DFT results

Task: estimate the DFT-PBE result for tetragonal Ca₂Mn₆AsP₄ (I4mm, #107).
Answer: volume 15.0 Å³/atom

Task: estimate the DFT-PBE result for rhombohedral ordered Al₀.₅In₀.₅N (R3̄m, #166) (remark: doubtful: it includes the strain energy of another functional's geometry).
Answer: energy of formation -0.32 eV/atom

Q: What does MACE-MPA-0 (machine-learned potential) give for cubic PtNiSi (F4̄3m, #216) (remark: without LO-TO splitting)?
A: The top optical phonon is 241 cm-1.

Task: estimate the DFT-PBE result for a nanosheet of ordered WTe₀.₅Se₁.₅ (remark: doubtful).
Answer: ionization energy 5.17 eV

Task: estimate the DFT-PBE result for trigonal CoIr (P3̄m1, #164).
Answer: net moment 0.81 μB/atom

Task: estimate the DFT-PBE result for hexagonal ZrMn₆Ge₆ (P6/mmm, #191).
Answer: lattice constant a 5.122 Å and lattice constant c 8.136 Å
When it is measured, a = 5.142, c = 8.104 Å (300 K, neutron powder diffraction).

Q: What does PET-OMat-S (machine-learned potential) give for cubic LiLu₄AlS₈ (F4̄3m, #216)?
A: The energy of formation is -1.81 eV/atom.

Q: What does DFT-r2SCAN give for TiW3 (C2/m) (-1% uniaxial strain along [010])?
A: The density of states within about 0.2 eV of the Fermi level is 0.678 states/eV per atom, the energy relative to the unstrained cell is 1.247 meV/atom and the uniaxial stress, positive in tension is -2.613 GPa.